| Crystal | Symmetry | System | Method | Remark | Result | measured |
|---|---|---|---|---|---|---|
| Cd2MgTe3 | I-4m2 | - | PBEsol | without LO-TO splitting | highest optical phonon frequency at Γ 261 cm⁻¹ | - |
| LiMgMnF6 | C2/c | - | r²SCAN | - | maximum local spin moment 3.750 Bohr magnetons | - |
| Ge2SbAlSe5 | P3m1 | - | rev-vdW-DF2 | doubtful: the gap is so narrow that the bands may be inverted | m_e* 0.24 mₑ | - |
| CoAgTe4 | P21/c | - | PBEsol | - | electronic DOS in a window of about ±0.4 eV centered on the Fermi energy 0.457 states/eV per atom | - |
| RuPtRh2Al8 | C2/m | - | PBEsol | doubtful: it includes the strain energy of another functional's geometry | heat of formation -0.61 eV/atom | - |
| SrMn2As2 | P-3m1 | - | PBE | not the ground state | electronic DOS in a window of about ±0.2 eV centered on the Fermi energy 1.085 states/eV per atom; spin polarization near the Fermi level -46.41 %; maximum local spin moment 3.332 Bohr magnetons | SrMn2As2 (trigonal CaAl2Si2-type, P-3m1): ordered moment 3.6 μB (for Mn, neutron diffraction) |
| Al3GaN2As2 | Fmm2 | - | PBE | without LO-TO splitting | highest optical phonon frequency at Γ 538 cm⁻¹ | - |
| Cu2O | R-3m | +1.2% [1-100] uniaxial strain | PBEsol | - | calculated smallest direct gap 1.138 eV | unstrained Cu2O (Pn-3m): band gap 2.0 eV (bulk) |
| Sn2SiGeO8 | I-4 | - | PBEsol | - | heat of formation -1.92 eV/atom | - |
| AgSbO3 | R-3 | lattice parameters set to NaSbO3 values | r²SCAN | - | m_e* 0.24 mₑ | - |
| HfNbCN | R3m | - | PBEsol | - | basal-plane ρλ 7.705 10⁻¹⁶ Ω m²; product of resistivity and electron mean free path along the c direction 13.41 10⁻¹⁶ Ω m² | - |
| Ca2CdZnO4 | P4/mmm | - | PBE+D3(BJ) | - | volume per atom 12.8 Å³/atom | - |
| NiCu2 | Fm-3m | - | optB86b-vdW | - | volume per atom 13.4 Å³/atom | - |
| LaScAl2O6 | Imm2 | +1.5% (010) biaxial strain | PBEsol | - | calculated smallest direct gap 3.635 eV | - |
| MnP-type NiGe | - | P = 3 GPa | PBE | - | unit cell dimension a 5.369 angstrom; lattice parameter b 3.458 angstrom; c lattice constant 5.794 angstrom; mass density 8.109 g/cm^3; nearest-neighbor distance averaged over all atoms 2.343 angstrom; smallest first-neighbour distance of nickel 2.343 angstrom | NiGe (Pnma): a = 5.381, b = 3.428, c = 5.811 Å (on the paper's own axes) |
| Co3NiSi8 | Pm-3m | -3% (110) biaxial strain | PBE | doubtful | electronic DOS in a window of about ±0.4 eV centered on the Fermi energy 0.282 states/eV per atom | - |
| FeCo4 | I4/mmm | +1% uniaxial strain along [100] | PBE | - | electronic DOS in a window of about ±0.2 eV centered on the Fermi energy 0.942 states/eV per atom; spin polarization near the Fermi level -59.98 %; maximum local spin moment 2.489 Bohr magnetons | - |
| GaBN2 | R3m | - | LDA | - | volume per atom 8.4 Å³/atom | - |
| Ga2S2Te | I41md | at 4 GPa | PBEsol | - | change in cell volume -10.91 % | - |
| NaSbO3 | Cmcm | - | MACE-MPA-0 (machine-learned potential) | - | E − E(Pnma) 9.20 meV per atom | - |
| WMo3N4 | P2/m | -1% [010] uniaxial strain | PBEsol | - | unit cell dimension a 4.918 angstrom; lattice parameter b 2.807 angstrom; c lattice constant 5.677 angstrom; mass density 11.18 g/cm^3; nearest-neighbor distance averaged over all atoms 2.157 angstrom; smallest first-neighbour distance of tungsten 2.154 angstrom | - |
| TlSe-type InTe | - | - | WC | - | volume per atom 30.6 Å³/atom | InTe (Fm-3m): volume 29.22 Å³/atom (diffraction) |
| CuPt-ordered Ga2PAs | - | - | r²SCAN | - | volume per atom 21.5 Å³/atom | - |
| Sc2YAlN4 | Cm | - | PET-OMat-S (machine-learned potential) | - | minimum optical phonon frequency ω_min at the Γ point (imaginary modes negative) 166.6 cm⁻¹ | - |